DFT results

We ran Stillinger-Weber (force field) on rhombohedral Cd₂Hg₃Se₅ in R3m and found that its V/N is 28.0 Å³ per atom. We ran HSE06+D3(BJ) on orthorhombic ZrSe₅ in Cmcm (under uniaxial strain of -0.8% in the [001] direction) and found that its V/N is 24.4 Å³ per atom. When orthorhombic SnSi₅C₂ in Amm2 is calculated with HSE06 hybrid DFT, the V/N is 15.7 Å³ per atom. We ran N12 on Sc4HfTiIn6 in I4/mmm (remark: doubtful) and found that its V/N is 20.9 Å³ per atom. We ran HSE06 hybrid DFT on rhombohedral W₃V₂Zr₂ in R3̄m and found that its V/N is 16.6 Å³ per atom. We ran SevenNet-0+D3(BJ) (machine-learned potential) on ZrN2O6F2 in P-3m1 and found that its V/N is 12.3 Å³ per atom. When Pb5SSe2Te2 in R3m is calculated with DFT-LDA, the V/N is 28.4 Å³ per atom. When zinc-blende GaSb is calculated with vdW-DF-C09, the V/N is 29.3 Å³ per atom. When cubic SnAgSc₂ in Fm3̄m is calculated with vdW-DF-cx, the V/N is 20.7 Å³ per atom. We ran DFT (PBEsol) on monoclinic V₂WTaC₄ in P2/m and found that its V/N is 9.7 Å³ per atom. When tetragonal InNi₂Mg in P4/mmm is calculated with HSE06 hybrid DFT, the V/N is 14.4 Å³ per atom. When monoclinic Ti₂LaKO₆ in C2/m is calculated with r2SCAN+D3(BJ)-ATM, the V/N is 16.8 Å³ per atom. We ran r2SCAN meta-GGA on tetragonal InAlCa in I4/mmm and found that its V/N is 25.2 Å³ per atom. We ran DFT (PBEsol) on orthorhombic CrSi₂ in Fddd and found that its V/N is 11.6 Å³ per atom. In experiments on CrSi2 (P6422), the volume is 12.02 Å³/atom (diffraction). When rhombohedral Ti₃ZrSe₈ in R3̄m is calculated with DFT-LDA, the V/N is 21.7 Å³ per atom. We ran vdW-DF3-opt1 on orthorhombic Rh₂Re in Cmcm (P = 7.5 GPa) and found that its V/N is 13.6 Å³ per atom. When tetragonal In₂Mg₆O in P4/mmm is calculated with DFT (PBEsol), the V/N is 19.0 Å³ per atom. We ran optB88-vdW on rhombohedral H₃SBr in R3m (under uniaxial strain of +3% in the [11̄00] direction) and found that its V/N is 15.4 Å³ per atom. When tetragonal ZnP₂ (+1% biaxial strain parallel to (001)) is calculated with r2SCAN meta-GGA, the V/N is 19.9 Å³ per atom. Measurements on unstrained ZnP2 (P41212) find a volume of 19.99 Å³/atom (diffraction). When trigonal Al₃GaAs₃Sb in P3m1 is calculated with DFT-LDA, the V/N is 23.8 Å³ per atom. We ran HSE06 hybrid DFT on trigonal CdPb₅S₅Se in P3m1 (under uniaxial strain of +2% in the [0001] direction) and found that its V/N is 26.1 Å³ per atom. We ran r2SCAN meta-GGA on orthorhombic Cu₂GeSTe₂ in Imm2 and found that its V/N is 23.8 Å³ per atom. We ran LAK on NbTaCN in P31m and found that its V/N is 12.3 Å³ per atom. We ran DFT (PBEsol) on monoclinic Zn₂Cd₃STe₄ in Cm and found that its V/N is 29.5 Å³ per atom. We ran Stillinger-Weber (force field) on Cd2Hg2ZnS5 in R3m (+1.5% biaxial strain in the (0001) plane) and found that its V/N is 24.3 Å³ per atom. We ran MACE-MPA-0 (machine-learned potential) on rhombohedral AlIn₃N₄ in R3m and found that its V/N is 14.7 Å³ per atom. We ran rMS-RPBEl on tetragonal ZnZr₂Mg₂ in I4/mmm and found that its V/N is 20.9 Å³ per atom. When tetragonal SrNaP in P4/nmm is calculated with r2SCAN meta-GGA, the V/N is 32.8 Å³ per atom. When trigonal Zr₂NbSiC₄ in P3m1 is calculated with MACE-MPA-0 (machine-learned potential), the V/N is 14.6 Å³ per atom. When trigonal ZrHfO₂ in P321 is calculated with DFT (PBEsol), the V/N is 12.4 Å³ per atom. We ran WC on hexagonal YLaO₃ in P6̄m2 and found that its V/N is 20.2 Å³ per atom. When monoclinic Cd₇Se₂Te₅ in C2/m is calculated with MACE-MPA-0 (machine-learned potential), the V/N is 27.6 Å³ per atom.